At the r2SCAN level, BiTeCl (bismuth tellurochloride) (P63mc, no. 186) shows a calculated smallest valence-to-conduction band separation at the same k-point of 1.68 eV. Measurements on BiTeCl (P63mc) find a band gap of 0.7 eV (polar hexagonal layered, optical spectroscopy).

At the G0W0 from r2SCAN level, molybdite (molybdenum trioxide) (on the r2SCAN+rVV10 structure) shows a calculated smallest valence-to-conduction band separation at the same k-point of 4.61 eV. Measurements on MoO3 (orthorhombic alpha-MoO3, Pnma) find a smallest direct gap of 3.2 eV (nanostructure, diffuse reflectance spectroscopy).

According to CAM-B3LYP, cubic Y2O3 (Ia-3) (on the r2SCAN structure) has a calculated smallest valence-to-conduction band separation at the same k-point of 8.82 eV. In the lab, it shows a band gap of 5.6 eV (approximate value).

According to optB86b-vdW, AlOCl (Pmmn) has a calculated smallest valence-to-conduction band separation at the same k-point of 5.97 eV.

At the HSE06+D3 level, KOs2O6 (Fd-3m, no. 227) shows a calculated smallest valence-to-conduction band separation at the same k-point of 0.48 eV.

According to HSE06, AsI3 (arsenic triiodide) (R-3, no. 148) has a calculated smallest valence-to-conduction band separation at the same k-point of 3.19 eV.

At the rVV10 level, NH4Cl (ammonium chloride) (P-43m, no. 215) shows a calculated smallest valence-to-conduction band separation at the same k-point of 4.87 eV.

At the DD-r2SCANH with spin-orbit coupling level, chalcopyrite silver indium sulfide (I-42d, no. 122) (on the r2SCAN structure) shows a calculated smallest valence-to-conduction band separation at the same k-point of 1.73 eV. In the lab, AgInS2 (I-42d) shows a band gap of 1.9 eV (chalcopyrite).

At the LDA level, Cs2HfF6 (cesium hexafluorohafnate) (P-3m1, no. 164) shows a calculated smallest valence-to-conduction band separation at the same k-point of 7.44 eV.

At the MS2 level, dolomite calcium magnesium carbonate shows a calculated smallest valence-to-conduction band separation at the same k-point of 6.16 eV.

At the B3LYP level, green phase Y211 shows a calculated smallest valence-to-conduction band separation at the same k-point of 3.69 eV.

At the mTASK level, delta-NaAsSe2 (on the r2SCAN+rVV10 structure) shows a calculated smallest valence-to-conduction band separation at the same k-point of 1.82 eV. In experiments on NaAsSe2 (gamma, monoclinic Pc), the band gap is 1.87 eV (powder, 300 K, diffuse reflectance).

According to DD-r2SCANH with spin-orbit coupling, cubic cadmium indium sulfide (on the r2SCAN structure) has a calculated smallest valence-to-conduction band separation at the same k-point of 2.79 eV. Experiment gives it a smallest direct gap of 2.62 eV (spinel, 300 K, allowed transition, optical).

According to DD-r2SCANH with spin-orbit coupling, Li2ZnGe (F-43m) (on the r2SCAN structure) has a calculated smallest valence-to-conduction band separation at the same k-point of 1.11 eV.

At the QSGW with the vertex level, CsSbS2 (P21/c, no. 14) (on the r2SCAN+rVV10 structure) shows a calculated smallest valence-to-conduction band separation at the same k-point of 3.45 eV.

At the PBE level, CaTa4O11 (P6322, no. 182) shows a calculated smallest valence-to-conduction band separation at the same k-point of 3.67 eV. When it is measured, the band gap is 4.5 eV (optical transmission).

According to HSE06 with spin-orbit coupling, γ-CuI (F-43m) (on the r2SCAN+rVV10 structure) has a calculated smallest valence-to-conduction band separation at the same k-point of 2.49 eV. Measurements on it find a band gap of 3.0 eV.

At the r2SCAN+D3 level, rocksalt rubidium iodide (Fm-3m, no. 225) shows a calculated smallest valence-to-conduction band separation at the same k-point of 4.52 eV. Measurements on it find a band gap of 6.1 eV (rocksalt).

At the r2SCAN0 level, wurtzite cadmium selenide (P63mc, no. 186) (on the r2SCAN+rVV10 structure) shows a calculated smallest valence-to-conduction band separation at the same k-point of 2.48 eV. Experiment gives it a band gap of 1.7 eV (hexagonal).

According to QSGW with the vertex, CsCdAuS2 (Cmme, no. 67) (on the r2SCAN+rVV10 structure) has a calculated smallest valence-to-conduction band separation at the same k-point of 4.27 eV.

At the G0W0 from HSE06 level, RbPb2Cl5 (P21/c, no. 14) (on the r2SCAN+rVV10 structure) shows a calculated smallest valence-to-conduction band separation at the same k-point of 5.96 eV. As measured, it has a band gap of 4.83 eV (monoclinic).

At the HLE17 level, TlSe-type thallium monosulfide (on the r2SCAN+rVV10 structure) shows a calculated smallest valence-to-conduction band separation at the same k-point of 1.51 eV. When TlS (TlS II, α-NaFeO2 type, R-3m) is measured, the optical gap is 1.0 eV (298 K, high-pressure phase retained at ambient pressure, uncertainty 0.1 eV, optical absorption).

According to r2SCAN0, chalcopyrite copper indium diselenide (I-42d, no. 122) has a calculated smallest valence-to-conduction band separation at the same k-point of 1.76 eV. Experimentally, it has a band gap of 1.04 eV (298 K).

According to DD-r2SCANH with spin-orbit coupling, zincblende copper(I) chloride (F-43m, no. 216) (on the r2SCAN structure) has a calculated smallest valence-to-conduction band separation at the same k-point of 3.05 eV. Experiment gives it a band gap of 3.39 eV (low temperature, exciton energy plus binding energy, exciton spectroscopy).